DFT (r2SCAN) run on Ra4PtSe3 in P4/mmm finished: electronic dielectric constant = 5.83
DFT (r2SCAN) run on Y2In in P63/mmc finished: V/N = 28 A^3/atom [experiment: volume = 28.26 Å³/atom (diffraction)]
DD-RSH-CAM with spin-orbit coupling run on SrBiO2Br in Cmcm finished: theoretical Eg^dir − Eg (DD-RSH-CAM) = 0.15 eV
at 0 K, r²SCAN run on NaVWO6 in P1 finished: largest clamped electro-optic coefficient = 71.97 pm/V, constant-strain EO figure of merit n³r in the most favorable direction = 907.7 pm/V, maximum ratio of clamped n³r to the dielectric constant in the field direction = 22.45 pm/V
r²SCAN+rVV10 run on SbB5As4O20 in C2 finished: theoretical band gap = 4.0 eV
DFT (r2SCAN) run on LaCF in C2/m finished: V/N = 17 A^3/atom
at 0 K, the Pockels tensor run on Li2GeI4 in Imma finished: largest clamped electro-optic coefficient = 0.00 pm/V, n³r^S/ε in the optimum orientation (ε ∥ applied field) = 0.00 pm/V, highest clamped EO figure of merit n³r = 0.00 pm/V
r²SCAN with independent particles and HSE06's gap run on Zn2MoO4(TeO3) in P2_1 finished: high-frequency dielectric constant ε∞ in the independent-particle approximation = 4.00, Abbe number = 26.8, polarization-dependent absorption edge shift = 0.09 eV, α(589 nm) = 0.00 per μm
r²SCAN, fully quasi-harmonic run on marcasite-type RuP2 in Pnnm finished: mean linear thermal expansion coefficient at 300 K within the full quasi-harmonic approximation (r2SCAN) = 5.2 ppm/°C
DFT (r2SCAN) run on RbCo2P2 in I4/mmm finished: magnetic moment per atom = 0.0 μB per atom
DFT (r2SCAN) run on rubidium fluorosulfite (RbSO2F) in P2_1/m finished: formation enthalpy = -1.9 eV/atom
hybrid DFT (HSE06) run on Ba2HfPoO6 in R-3 finished: V/N = 16 A^3/atom
the Bethe-Salpeter equation (on r²SCAN's bands, from G0W0's gap) run on BaCaNH in R3m, gap: G0W0 finished: theoretical energy of the lowest optically active exciton (with Eg from G0W0) = 2.47 eV
DFT (r2SCAN) run on caustic soda (NaOH) in Pmn2_1 finished: static relative permittivity = 5
DFT (r2SCAN) run on LaTh2 in I4/mmm finished: logarithmic average phonon frequency ω_log in r2SCAN = 7.1 meV, r2SCAN London penetration depth λL in the clean limit = 55 nm, ξ_clean (r²SCAN) = 23 nm, relative spread of the superconducting gap Δk across the Fermi surface in r2SCAN = 28 %, r2SCAN-calculated λ × mean-squared phonon energy = 94 meV²
DFT (r2SCAN) run on hexagonal BaVSe3 in P63/mmc finished: largest atom-resolved magnetic moment = 1.45 μ_B, μ_0M_s = 0.09 T, absolute spin polarisation at the Fermi level = 89 %, energy change from FM to the most stable non-FM ordering = 29 meV per magnetic atom
DFT (r2SCAN) run on RaHBr in P-6m2 finished: formation enthalpy = -1.5 eV/atom
optB86b-vdW run on GeSbTe3 in R3m finished: magnetic moment per atom = 0.0 μB per atom
r²SCAN+rVV10 run on Na2PdS2 in Cmc2_1 finished: crystallographic density Dx = 3.67 g/cm³, formation energy with respect to competing phases = -21 meV per atom, cohesive energy of the solid = 3.56 eV/atom
r²SCAN+rVV10 run on BiBrF2 in P-3m1 finished: magnetic moment per atom = 0.0 μB per atom
DFT (r2SCAN) run on Zr3Tl4 in P4/mbm finished: V/N = 25 A^3/atom
DFT (r2SCAN) run on ScSbF6 in R-3 finished: V/N = 17 A^3/atom
r²SCAN+rVV10 run on Hg3Nb2O2F8 in P1 finished: magnetic moment per atom = 0.0 μB per atom
DFT (r2SCAN) run on ZrTaCAs in P-3m1 finished: crystallographic density Dx = 9.79 g/cm³, cohesive energy of the solid = 6.97 eV/atom, electronic DOS g(EF) = 0.161 per eV per atom
DFT (r2SCAN) run on NbRe2 in P-3m1 finished: formation enthalpy = -0.1 eV/atom
DFT (r2SCAN) run on Ca2PtAg in Fm-3m finished: magnetic moment per atom = 0.0 μB per atom
an optimally tuned hybrid (PBE-based, with a spin-orbit correction) run on CsHgCl3 in P3221 finished: theoretical difference between the minimum direct gap and the fundamental gap with the optimally tuned hybrid functional = 0.48 eV
DFT (r2SCAN) run on ScMoB4 in Cmmm finished: V/N = 10 A^3/atom
hybrid DFT (HSE06) run on K2Sn2O3 in R32 finished: theoretical band gap = 1.8 eV
DFT (r2SCAN) run on CsCl-type IrGa in Pm-3m finished: V/N = 14 A^3/atom [experiment: volume = 13.55 Å³/atom (diffraction)]
DFT (PBEsol) run on CaThB4C4 in P4/m, wavelength: 532, thickness: 10 finished: minimum plasma frequency over polarization directions = 3.74 eV, reflectance (532 nm) = 26 %, plasmonic figure of merit −ε′/ε″ at 532 nm = 0.00, L* value = 58, colour coordinate a* = 1, b* component in CIE L*a*b* color space = -2
r²SCAN+rVV10 run on YNiSb2 in P4/nmm finished: width of the hyperbolic energy window = 0.00 eV, chroma = 9, L* value = 73, colour coordinate a* = 3, b* component in CIE L*a*b* color space = -9, minimum plasma frequency over polarization directions = 2.56 eV